According to PW91, ordered SrHf₀.₅Ti₀.₅O₃ [I4/m] has a mean atomic volume of 13.1 Å³ per atom.

At the WC level, a two-dimensional structure of As₂Se₃ (arsenic triselenide) (uniaxial strain ε_xx = -1.2%, x ∥ shortest lattice vector) shows an EA of 4.27 eV.

According to LDA, a sheet of Zr2VSe6 has a net spin moment of 0.13 μ_B/atom.

According to GGA-PBEsol, TiZr₂Hf₃N₆ [C2/m] has a DOS within ~0.4 eV of E_F of 0.336 states/eV per atom.

According to GGA-PBEsol, Bi₆GaIn₅ [P-4m2] ((100) biaxial strain, ε_∥ = +1.5%, ε_⊥ = 0) has an average in-plane normal stress (+ tensile, − compressive) of 1.297 GPa.

At the GGA-PBEsol level, LuPtCd2 [P4/mmm] shows a formation energy from the elements of -0.48 eV per atom.

According to Stillinger-Weber (force field), HgCd₂S₂Se [P3m1] (ε_biax = -0.8% in the (0001) plane) has a mean atomic volume of 25.6 Å³ per atom.

According to GGA-PBEsol, Ni2In-type InCu₂ has a formation energy from the elements of 0.06 eV per atom. As measured, InCu2 (P63/mmc) has a formation enthalpy of -24 kJ/mol, or -0.0829 eV/atom (η).

According to GGA-PBEsol, Al₂Ga [C2/c] (remark: doubtful: the k-mesh, or the interpolation on it, may be too coarse) has a longest Al bond length in the first coordination shell of 2.940 Å.

At the GGA-PBE level, VTi₂HfO₈ [Cmmm] (ε_biax = +1.6% in the (010) plane) shows a net spin moment of 0.08 μ_B/atom.

At the GGA-PBEsol level, 3R-copper indium oxide (ε_biax = +1.5% in the (11-20) plane) shows a wavenumber of the lowest-lying optical phonon at the Brillouin zone centre (negative if imaginary) of 124.5 cm^-1.

According to LDA, Co₂B (dicobalt boride) [I4/mcm] (ε_biax = +3% in the (001) plane) has a mean atomic volume of 8.4 Å³ per atom. When unstrained Co2B (I4/mcm) is measured, the volume is 8.85 Å³/atom (diffraction).

According to GGA-PBE, ScBi₃O₆ [P3m1] has a reciprocal of the direction-averaged inverse hole effective mass of 0.622 mₑ.

According to vdW-DF-cx, CuMnSb [I-4m2] has a calculated bandgap of 0.00 eV. When CuMnSb (F-43m) is measured, the band gap is 0 eV (a metal, no gap).

At the GGA-PBEsol level, Fe3Sn [P63/mmc] (no spin) (remark: doubtful) shows a unit cell dimension a of 5.256 Å and an average nearest-neighbor distance of 2.486 Å. Measurements on Fe3Sn (hP8, P63/mmc) find a = 5.46 Å.

According to GGA-PBEsol, Al₁₁W₂Ti₃ [P4mm] ([110] axis strained uniaxially by -2.4%) has a strain averaged over the two transverse directions of 0.391 %.